DFT results

LaScO3 (C2/m)
functional: SevenNet-l3i5 (machine-learned potential)
average volume per atom: 16.5 Å^3/atom
experiment: LaScO3 (Pnma): volume = 13.31 Å³/atom (diffraction)

Cd2 Hg1 S3 (No. 36)
functional: PET-OMat-S+D3(BJ) (machine-learned potential)
average volume per atom: 25.5 Å^3/atom

scotlandite (lead sulfite)
functional: SevenNet-l3i5 (machine-learned potential)
average volume per atom: 15.6 Å^3/atom
experiment: volume = 14.77 Å³/atom (diffraction)

Nb1 O8 Sn2 V1 (No. 71)
functional: SevenNet-0 (machine-learned potential)
average volume per atom: 12.1 Å^3/atom

Hf2TaNb2C5 (C2/m)
functional: r²SCAN
average volume per atom: 11.6 Å^3/atom

2H-LiNbS2 (P63/mmc)
functional: GGA-PBEsol
average volume per atom: 15.4 Å^3/atom
experiment: volume = 15.49 Å³/atom (diffraction)

C1 Ge3 Si4 (No. 215)
functional: GFN1-xTB (tight binding)
average volume per atom: 19.5 Å^3/atom

cesium hexafluorosilicate (Cs2SiF6) (No. 225)
functional: r²SCAN
average volume per atom: 19.5 Å^3/atom
experiment: volume = 19.52 Å³/atom (diffraction)

marcasite FeTe2 (Pnnm)
functional: PET-OMat-S (machine-learned potential)
average volume per atom: 21.3 Å^3/atom
experiment: volume = 21.44 Å³/atom (diffraction)

BaFe2P2 (I4/mmm)
functional: PET-OMat-S (machine-learned potential)
average volume per atom: 18.1 Å^3/atom
experiment: volume = 18.35 Å³/atom (diffraction)

Ge2 La1 Pd2 (No. 139)
functional: PET-MAD-S 1.6 (machine-learned potential)
average volume per atom: 19.3 Å^3/atom

Al5 As3 P1 Sb1 (No. 8)
functional: GGA-PBEsol
average volume per atom: 23.5 Å^3/atom